Computed values

formula; space group; system; measured; method; remark; result
L12 Ag3Au; No. 221; -; -; PET-OMAD-S (machine-learned potential); without LO-TO splitting; highest phonon wavenumber at q = 0 (without LO–TO splitting) 169 cm^-1
GaAlS3; No. 12; -; -; HSE06@PBE; -; calculated direct gap Eg,dir 2.640 eV
BiScH6; No. 225; -; -; DFT-PBEsol; -; K0 39 GPa
ordered In0.625Al0.375N; No. 1; -; -; HSE06@PBE; doubtful: the cells may differ in a second way, such as a distortion that only some of them made, so their differences needn't come from the stated change; calculated VBM–CBM gap 1.8 eV
ScGe2SbS5; -; two-dimensional (2D) nanosheet; -; DFT-PBE; doubtful; electron affinity χ 5.5 eV
TiSnTaS6; No. 156; (0001) in-plane biaxial strain of -1%; -; r2SCAN+D3(BJ); -; volume per atom 20 Å^3/atom
Ge2SiN4; No. 9; -; -; DFT-PBE; -; electron effective mass m* 0.29 m₀
MgMnS2; No. 12; -; -; DFT-PBE; -; "a 6.317 Å; cell length b 3.648 Å; unit-cell edge length c 6.121 Å; crystal density 3.376 g/cm³; ⟨dNN⟩ 2.596 Å; interaxial angle β in the conventional cell 90.18 degrees"
IrSbTe; No. 29; -; -; DFT-PBE; doubtful; hole conductivity effective mass (directional harmonic mean) 0.301 m₀
lutetium niobate; No. 115; at a pressure of 12 GPa; -; PW91; -; hole conductivity effective mass (directional harmonic mean) 1.313 m₀
silver iodate; No. 173; -; AgIO3 (Pca21): formation enthalpy = -42.02 kcal/mol (298 K); DFT-PBEsol; -; formation energy -0.3 eV/atom
W2IrPt; No. 25; (100) in-plane biaxial strain of -1.5%; -; WC; -; "density of electronic states g(E) within roughly 0.2 eV on either side of the Fermi level 0.504 states/eV per atom; Fermi-surface average of vF 5.031 10⁵ m/s"
fluorite-type lanthanum dihydride; -; -; bulk modulus = 66.7 GPa (at room temperature, by high-pressure x-ray diffraction); PET-OMat-S (machine-learned potential); -; K0 62 GPa
moissanite-6H (silicon carbide); -; (0001) in-plane biaxial strain of -1%; -; Tersoff (force field); -; "elastic strain energy 3.913 meV per atom; average in-plane stress (σxx + σyy)/2 (tensile > 0) -6.162 GPa"
CdZnSeTe; No. 156; uniaxially strained by +1.6% along [11-20]; -; Stillinger-Weber (force field); -; "elastic strain energy 1.493 meV per atom; longitudinal stress in uniaxial tension (+) or compression (−) 1.077 GPa"
1T-TaSe2; P-3m1; +2% biaxial strain in the (0001) plane; unstrained TaSe2 (P63/mmc): volume = 21.75 Å³/atom (diffraction); optB88-vdW; -; volume per atom 23 Å^3/atom
niobium nitride; No. 186; -; -; SCAN; doubtful: it includes the strain energy of another functional's geometry; ΔE relative to the B1 phase 183.6 meV per atom
iron antimonate; No. 65; uniaxially strained by +2.4% along [010]; -; rSCAN; -; maximum local spin moment 4.137 Bohr magnetons
Ge3SSe2; No. 164; -; -; DFT-PBE; without LO-TO splitting; highest phonon wavenumber at q = 0 (without LO–TO splitting) 218 cm^-1
CrSnF6; R-3; on the lattice of CuSnF6; -; DFT-PBE; -; calculated VBM–CBM gap 0.0 eV
HfZrGe2O8; No. 82; (001) in-plane biaxial strain of +1%; -; DFT-PBE; -; strain perpendicular to the (001) plane -0.836 %
ordered CdS0.5Se0.5; No. 166; -; -; PBE+D3(BJ); -; volume per atom 21 Å^3/atom
Ta3Mo3C4Si2; P-3m1; -; -; AM05; -; calculated VBM–CBM gap 0.0 eV
TiWRu2; P4/mmm; -; -; DFT-PBEsol; -; volume per atom 14 Å^3/atom
AuGaSeTe; No. 187; -; -; PBE+D3; -; density of electronic states g(E) within roughly 0.2 eV on either side of the Fermi level 0.435 states/eV per atom
klockmannite copper(II) selenide; No. 194; (0001) in-plane biaxial strain of -0.75%; -; DFT-r2SCAN; -; strain perpendicular to the (0001) plane 0.335 %
Ta2AsP; Imm2; +1.5% shear strain between [010] and [100]; -; DFT-PBE; -; calculated VBM–CBM gap 0.0 eV
In7GaAsSb7; No. 8; -; -; DFT-r2SCAN; -; formation energy -0.2 eV/atom
In2Ga3AlN6; No. 8; +2.4% equibiaxial strain in (100), other strain components zero; -; DFT-PBE; -; "hole conductivity effective mass (directional harmonic mean) 0.302 m₀; elastic strain energy 15.41 meV per atom; average in-plane stress (σxx + σyy)/2 (tensile > 0) 7.731 GPa"
Sr2H2ClBr; No. 99; uniaxially strained by -1.6% along [100]; -; HSE06@PBE; -; calculated direct gap Eg,dir 5.072 eV
rutile titanium dioxide; -; -; formation enthalpy = -3.261 eV/atom (rutile, 298 K); DFT-PBEsol; doubtful: it includes the strain energy of another functional's geometry; formation energy -3.1 eV/atom
YSc2In3N6; No. 8; -; -; DFT-PBEsol; -; formation energy -0.9 eV/atom